Simulation summary

When BiSb$_{6}$As (space group #160) is calculated with DFT (PBEsol), the bulk elastic modulus is 47 GPa.
We ran r2SCAN meta-GGA on a Rh$_{5}$Pt$_{3}$(110) slab (space group #123) (film 9.6 angstroms in thickness) and found that its surface energy γ is 2.42 J/m^2.
When Mg$_{2}$GdAg (space group #139) is calculated with DFT (PBEsol), the a-axis lattice constant is 4.932 Å and the unit cell dimension c is 7.014 Å.
When a (001) film of NdTeCl (about 8 Å thick) is calculated with PBEsol+SOC, the ionization potential (IP) is 5.48 eV.
When a two-dimensional crystal of GeBi$_{2}$S$_{2}$Te$_{2}$ (space group #160) (1-layer) is calculated with GW (G0W0@PBEsol), the calculated band gap E$_{g}$ is 1.15 eV.
When Y$_{6}$AuAg$_{5}$ (space group #10) is calculated with r2SCAN-L, the density of electronic states g(E) within roughly 0.4 eV on either side of the Fermi level is 0.757 states/eV per atom.
When a Ru$_{2}$CuAl$_{3}$(010) slab (space group #65) (film 12.5 angstroms in thickness) is calculated with DFT-LDA, the work function φ is 5.00 eV.
When a $\mathrm{Sb_{Sc}}^{0}$ center in ScZn$_{2}$SbO$_{6}$ (space group #146) (40-atom supercell) is calculated with MS1, the calculated widest band gap in the vicinity of the Fermi level is 1.932 eV and the calculated electronic gap between occupied and empty levels is 1.932 eV.
When Mg$_{2}$Cd$_{8}$S$_{6}$Te$_{3}$Se (space group #6) is calculated with HSE06 hybrid DFT, the mean bond length at the Se site for 4-fold coordination is 2.626 Å and the mean bond length at the Te site for 4-fold coordination is 2.754 Å.
We ran DFT (PBEsol) on V$_{12}$Zn$_{3}$HgN$_{2}$ (space group #107) and found that its enthalpy of formation is -0.35 eV per atom.
We ran r2SCAN-L on a $\mathrm{Fe_{Co}}$ center (site 2 of 2) in Co$_{4}$Pt$_{5}$Cu (space group #123) (dopant: Fe, 12.5%) and found that its density of electronic states g(E) within roughly 0.4 eV on either side of the Fermi level is 0.852 states/eV per atom, its spin polarisation near the Fermi level is -52.54 %, its M$_{tot}$ per cell is 19.77 Bohr magnetons and its largest local spin magnetic moment μ$_{spin}$ is 3.134 Bohr magnetons.
When SrCu$_{2}$B$_{2}$O$_{6}$ (space group #140) is calculated with r2SCAN meta-GGA (remark: not the ground state), the a-axis lattice constant is 9.018 Å and the unit cell dimension c is 6.646 Å. As measured, it has a = 9.001, c = 6.655 Å (diffraction).